Crystal & Symmetry & Case & Method & Atomic volume [Å³/atom] & expt. \\
\hline
Bi2GaInS6 & P-6m2 & -3% uniaxial strain along [0001] & SevenNet-0 (machine-learned potential) & 25 & - \\
CdGaInO$_{4}$ & R3m & - & DFT (PBEsol) & 13 & - \\
CoMn & R-3m & [11-20] axis strained uniaxially by +2% & DFT (PBE) & 11 & - \\
AuInMnZr & P4mm & - & DFT (PBE) & 19 & - \\
HgZn7Te8 & Pm & - & DFT (r2SCAN) & 29 & - \\
AlBN$_{2}$ & P3m1 & - & PET-MAD-S 1.6 (machine-learned potential) & 8 & - \\
AuIn$_{3}$ & Fm-3m & - & PET-OMat-S (machine-learned potential) & 25 & - \\
fluorite-type AuGa$_{2}$ & - & - & PET-OMAD-S (machine-learned potential) & 19 & volume 18.57 Å³/atom (diffraction) \\